MnP-type nickel monosilicide (Pnma) by MACE-MPA-0 (machine-learned potential) → volume 12.1 Å³ per atom [measured: volume = 12.15 Å³/atom (diffraction)]
(010)-oriented ordered PbS0.6Se0.4 surface (Immm), film 12.2 angstroms in thickness by PW91 → calculated band gap 1.29 eV
ordered KTa0.5Nb0.5O3 (I4mm) by LDA (VWN) (remark: doubtful: it includes the strain energy of another functional's geometry) → energy of mixing from KNbO3 and KTaO3 in the P4mm structure 1.116 meV/atom
As1 Bi1 O8 P1 Sb1 (Pm) by SevenNet-l3i5 (machine-learned potential) → highest zone-centre vibration of the computed cell 960.9 cm⁻¹